Al1 B1 In2 P4 (space group Amm2)
functional: DFT (LDA)
remark: doubtful: it includes the strain energy of another functional's geometry
ΔH_f: -0.12 eV atom⁻¹

FePt (space group P4/nmm)
functional: DFT-PBEsol
ΔH_f: -0.09 eV atom⁻¹
lab value: FePt (P4/mmm): formation enthalpy -46 kJ/mol, or -0.2384 eV/atom (high-temperature direct synthesis calorimetry)

VPd2Zn (space group P4/mmm)
functional: SCAN
remark: doubtful: it includes the strain energy of another functional's geometry
ΔH_f: -0.40 eV atom⁻¹

La1 Pd2 Sn1 (space group R-3m)
functional: optB86b-vdW
ΔH_f: -0.84 eV atom⁻¹

Cu2GaAlTe4 (space group I-4)
functional: PET-OMAD-S+D3(BJ) (machine-learned potential)
ΔH_f: -0.16 eV atom⁻¹

ordered TaGe₀.₅Si₁.₅ (space group Cm)
functional: MACE-MPA-0 (machine-learned potential)
ΔH_f: -0.34 eV atom⁻¹

HfTaTi2N4 (space group Pmmm)
functional: DFT-PBEsol
ΔH_f: -1.70 eV atom⁻¹

Ir1 Pt1 W2 (space group Pmmm)
functional: DFT-HSE06
remark: doubtful: it includes the strain energy of another functional's geometry
ΔH_f: -0.28 eV atom⁻¹

Fe2 S4 Sr1 (space group I4/m)
functional: DFT-PBEsol
ΔH_f: -0.93 eV atom⁻¹

Ag1 Cd1 K1 S1 Se1 (space group P-1)
functional: vdW-DF3-opt2
remark: doubtful: it includes the strain energy of another functional's geometry
ΔH_f: -0.68 eV atom⁻¹

Ag1 Mo2 Rh1 (space group Pmmm)
functional: DFT-PBEsol
ΔH_f: 0.18 eV atom⁻¹

Al1 N1 Zr2 (space group R-3m)
functional: DFT-HSE06
ΔH_f: -1.14 eV atom⁻¹

F3 Pb1 (space group Fm-3m)
functional: DFT-PBEsol
ΔH_f: -2.09 eV atom⁻¹

Ga3 Sb1 Se4 Te2 (space group Cm)
functional: vdW-DF-C09
remark: doubtful: it includes the strain energy of another functional's geometry
ΔH_f: -0.32 eV atom⁻¹

lithium hexachlorohafnate (Li₂HfCl₆) (space group R-3)
functional: optB88-vdW
ΔH_f: -2.16 eV atom⁻¹

MgPdAgIn (space group F-43m)
functional: DFT-PBEsol
ΔH_f: -0.43 eV atom⁻¹

Ge1 Zn1 (space group Cm)
functional: DFT-PBEsol
ΔH_f: 0.20 eV atom⁻¹

Al1 Lu1 Nb2 O8 (space group Cm)
functional: r2SCAN+D3(BJ)
remark: doubtful: it includes the strain energy of another functional's geometry
ΔH_f: -3.15 eV atom⁻¹

As2 Mg3 P1 Rb1 Zn1 (space group Pmm2)
functional: vdW-DF3-opt1
ΔH_f: -0.62 eV atom⁻¹

Ba1 Bi2 S4 (space group R-3m)
functional: rVV10
ΔH_f: -0.97 eV atom⁻¹

PbGe4 (space group R3m)
functional: AM05
remark: doubtful: it includes the strain energy of another functional's geometry
ΔH_f: 0.16 eV atom⁻¹

Cl1 Po1 (space group C2/m)
functional: optPBE-vdW
ΔH_f: -0.55 eV atom⁻¹

N1 Ta1 W1 (space group P4/nmm)
functional: PET-OMAD-S (machine-learned potential)
ΔH_f: -0.86 eV atom⁻¹

inverse perovskite Ba₃PbO
functional: DFT-PBEsol
ΔH_f: -1.47 eV atom⁻¹

Ca2 Pt3 Rh1 (space group R-3m)
functional: r2SCAN+rVV10
remark: doubtful: it includes the strain energy of another functional's geometry
ΔH_f: -0.90 eV atom⁻¹

silver aluminum disulfide (AgAlS₂) (space group P3m1)
functional: AM05
ΔH_f: -0.65 eV atom⁻¹

Ba2 Ru1 Se6 Sr1 (space group I4/m)
functional: DFT-r2SCAN
ΔH_f: -1.31 eV atom⁻¹

Sc2Se3 (space group C2/m)
functional: DFT-r2SCAN
ΔH_f: -1.98 eV atom⁻¹

Ge5S3Se2 (space group C2/m)
functional: DFT-r2SCAN
ΔH_f: -0.14 eV atom⁻¹

Ca1 Cl6 In2 Pb1 (space group R3)
functional: DFT-r2SCAN
ΔH_f: -1.60 eV atom⁻¹

Ca1 F4 Mg1 (space group I4₁/a)
functional: RPA@r2SCAN
ΔH_f: -3.95 eV atom⁻¹

Ti3Te5Se (space group P31m)
functional: rVV10
ΔH_f: -0.72 eV atom⁻¹